Simulation summary

[DFT (PBEsol)] GaPdSr (space group No. 187): resistivity ρ at 300 K = 26.7 μΩ-cm
[DFT (PBEsol)] Y3MgO (space group No. 221): aggregate compressional wave velocity V_P = 5.490 km/s, speed of sound (shear waves, polycrystal) = 3.287 km/s, θ_D^el = 387.5 K
[LAK] Zn4PdY (space group No. 160): density of states within about 0.2 eV of the Fermi energy = 0.474 states/eV per atom
[SCAN+rVV10] K3ScNb2O8 (space group P-3m1): calculated band gap = 4.44 eV
[rev-vdW-DF2] Zn2PdBaGe (space group No. 44), at 2 GPa: atomic volume = 21.3 Å³ per atom
[HISS] Al4Pd5Ag (space group No. 123): density of states within about 0.2 eV of the Fermi energy = 0.226 states/eV per atom
[r2SCAN meta-GGA] Al2InNAs2 (space group No. 8): mean distance between the nitrogen site and the 4 closest atoms = 2.066 angstrom
[PET-OMat-S (machine-learned potential)] ScSb (space group No. 194), at 2 GPa: atomic volume = 25.4 Å³ per atom [observed: ScSb (Fm-3m) at ambient pressure: volume = 25.14 Å³/atom (diffraction)]
[HSE06 hybrid DFT] Na2KPOS3 (space group No. 8), at 1.5 GPa: atomic volume = 21.1 Å³ per atom
[TASK] Al4InN2As3 (space group No. 160): density of states within about 0.2 eV of the Fermi energy = 0.059 states/eV per atom
[r²SCAN+rVV10] Sn4S2TeSe (space group Pm): crystal density = 5.639 g/cm³, avg. NN distance r_NN = 2.709 angstrom, a-axis lattice constant = 4.659 angstrom, lattice parameter b = 4.107 angstrom, lattice constant c = 11.47 angstrom, angle between the a and c axes of the conventional cell = 90.22 °
[DFT (PBEsol)] BiLaO2Se (space group No. 11), -3% uniaxial strain along [001]: energy difference ΔE with respect to the unstrained lattice = 6.413 meV atom⁻¹, uniaxial tensile stress (negative in compression) = -3.272 GPa
[HSE12+SOC] WScLu5O12 (space group No. 1), on the lattice of YLu5WO12: calculated minimum vertical band gap = 4.937 eV
[r²SCAN+rVV10] alpha-MoTe2, +3% shear strain between [1-100] and [0001]: energy difference ΔE with respect to the unstrained lattice = 1.285 meV atom⁻¹, τ = 0.519 GPa
[LDA (VWN)] Sn3CoRe2 (space group No. 65): density of states within about 0.2 eV of the Fermi energy = 0.865 states/eV per atom
[HSE06 hybrid DFT] PbNi3 (space group No. 221): formation energy from the elements = 0.13 eV per atom
[DFT (PBEsol)] LaSrMgIn (space group F-43m): wavenumber of the lowest-lying optical phonon at the Brillouin zone centre (negative if imaginary) = 90.29 cm-1, dimensionless electron–phonon coupling λ_el-ph = 0.236, electron mean free path at 300 K = 9.026 nm
[DFT (PBEsol)] Co3PtRu2Ta2 (space group No. 12): resistivity ρ at 300 K = 20.4 μΩ-cm
[r²SCAN+D3(BJ)] OsAgCsO4 (space group No. 82): hole eff. mass (directional harmonic avg.) = 3.186 m0
[r2SCAN meta-GGA] IrPdGeSi (space group Pmn21): density of states within about 0.2 eV of the Fermi energy = 0.178 states/eV per atom
[PET-MAD-S 1.6 (machine-learned potential)] Be3Mg2CdSe6 (space group C2): isotropic shear modulus μ (Hill approximation) = 28.54 GPa, Young's modulus E in the Hill approximation = 73.80 GPa, highest zone-center phonon frequency of the computed cell = 506.0 cm-1, energy relative to the composition-weighted average of BeMgSe2 and BeCdSe2 in their P-4m2 forms = 0.085 meV atom⁻¹, ν_VRH = 0.293, aggregate compressional wave velocity V_P = 4.814 km/s
[DFT (PBEsol)] Ga4In2NP4As (space group No. 1), +1% biaxial strain in the (100) plane (remark: without LO-TO splitting): highest-frequency Γ mode without LO–TO splitting = 525 cm-1
[SCAN] Na2Rb2SeTe (space group No. 99): calculated minimum vertical band gap = 2.458 eV
[DFT (PBEsol)] D019 Mn3Ge, -2.4% biaxial strain in the (11-20) plane: density of states within about 0.2 eV of the Fermi energy = 1.268 states/eV per atom, spin polarization ratio near the Fermi energy = 46.34 %, largest local magnetic moment (spin contribution) = 1.494 Bohr magnetons, energy difference ΔE with respect to the unstrained lattice = 13.61 meV atom⁻¹, half-trace of the in-plane stress tensor (compression negative) = -7.642 GPa [observed: unstrained Mn3Ge (hexagonal, P63/mmc): ordered moment = 2 μB (for Mn, neutron diffraction)]